Formula & Space group & Case & experiment & Functional & Cell volume per atom [Å³/atom] \\
\hline
PdCu$_3$N (copper palladium nitride) & #221 & - & - & r2SCAN+rVV10 & 11.2 \\
HgCd$_2$BeSe$_4$ & #25 & - & - & PBEsol+U & 25.1 \\
Li$_2$O (lithium oxide) & #136 & -0.75% uniaxial strain along [100] & unstrained Li2O (Fm-3m): volume 8.22 Å³/atom (diffraction) & rigid-ion Morse (force field) & 9.9 \\
NbP$_2$ (niobium diphosphide) & #12 & +1.2% uniaxial strain along [010] & - & HSE06 & 15.9 \\
Cd$_3$Zn$_2$Te$_5$ & #119 & - & - & r2SCAN+D3(BJ) & 31.9 \\
Mg2ZnO3 & P4/nmm & -1.5% uniaxial strain along [100] & - & rigid-ion Morse (force field) & 9.3 \\
ZnCdNa$_2$P$_2$ & #187 & - & - & HSE06 & 21.8 \\
Bi$_3$Sn$_4$Cs & #123 & - & - & HSE03 & 37.6 \\
Al$_4$P$_3$As & #115 & +1.6% uniaxial strain along [100] & - & r2SCAN & 21.2 \\
SnCa$_2$Se$_2$S & #44 & +2.25% biaxial strain in the (001) plane & - & MACE-MPA-0 (machine-learned potential) & 27.1 \\
TlIn$_2$RbSe$_4$ & #187 & - & - & PBEsol & 27.1 \\
NbPS & #71 & - & volume 16.08 Å³/atom (diffraction) & r2SCAN & 16.3 \\
Al$_2$Ti$_5$ & #12 & - & - & LDA & 15.7 \\
CdNaCsO$_2$ & #12 & - & - & CAM-B3LYP & 19.1 \\
SnHf$_3$ & #223 & - & - & rev-vdW-DF2 & 21.4 \\
LaRb$_3$Cl$_6$ & #12 & - & - & r2SCAN & 37.3 \\
La$_3$As$_2$Bi & #164 & - & - & HSEsol & 30.8 \\
SnLa$_3$O & #221 & - & - & SCAN & 25.6 \\
ZnV$_5$ & #65 & - & - & r2SCAN & 13.3 \\
VYN$_2$ & #194 & - & - & AM05 & 10.8 \\
AlZn$_2$KO$_4$ & #121 & - & - & MACE-MPA-0 (machine-learned potential) & 13.1 \\
ZrRu4Si3 & P4/mmm & - & - & r2SCAN+rVV10 & 13.4 \\
21R-silicon carbide & - & +1.2% uniaxial strain along [1-100] & unstrained SiC (P3m1): volume 10.35 Å³/atom (diffraction) & PBEsol & 10.4 \\
HgCdS$_2$ & #156 & 3 + 3 superlattice & - & PBEsol & 25.0 \\